Computed values

Al3Co2Mn (P4/mmm), (110) facet, 4.0 Å film / PBEsol+DMFT / maximum dynamically screened moment of a d shell in the paramagnetic state 3.091 μ_B / largest unscreened (instantaneous) d-shell local moment 3.332 μ_B
AlZnPdTi (F-43m), neutral Ti_Pd defect, 32-atom cell, from the pure elements / SCAN+rVV10 (remark: doubtful: it includes the strain energy of another functional's geometry) / formation energy E_f 1.4 eV
cubic Li2S, neutral H_i defect, 48-atom cell / LDA / net spin magnetic moment per cell 1 μ_B / maximum spin magnetic moment on a single atom 0.173 μ_B
ordered Sr4As0.5P2.5 (I-4), Ca_Sr defect (site 1 of 2), 12.5% Ca / r2SCAN / unit-cell parameter a 9.244 Å / c lattice constant 9.212 Å / mean dopant–neighbour distance over the 9 closest atoms 3.311 Å / change in cell volume per atom -1.983 %
AgNaFr2S2 (C2/m) / r2SCAN+rVV10 / harmonic mean of the directional hole effective masses 1.225 m₀
Al2Hf6N (Fm-3m) / HSE06 / electronic density of states near the Fermi level (within about 0.2 eV) 0.719 states/eV per atom
Sn5NiY3 (P31m), neutral V_Sn defect (9-fold site), 27-atom cell, from the pure elements / LDA (remark: doubtful: it includes the strain energy of another functional's geometry) / formation energy E_f 1.2 eV
TiBaN2 (P4/nmm), neutral V_Ti defect, 32-atom cell, from the pure elements / SevenNet-l3i5 (machine-learned potential) / formation energy E_f 8.6 eV
Mg2SiO4 (Fd-3m) / rigid-ion Morse (force field) / mean atomic volume 10 Å³ per atom [experiment: volume 9.36 Å³/atom (diffraction)]
Sn3P4 (R-3m) / r2SCAN / mean atomic volume 24 Å³ per atom
CuZr4Se4S4 (F-43m), (001) facet, 15.6 Å film / PBEsol / surface energy per unit area 0.5 J m-2
Rh4TiLa2Si3 (C222), Ga_Si defect (5-fold site), 1 in 9 / r2SCAN / unit-cell parameter a 5.891 Å / b 5.895 Å / c lattice constant 10.38 Å / mean dopant–neighbour distance over the 5 closest atoms 2.523 Å / change in cell volume per atom 0.685 %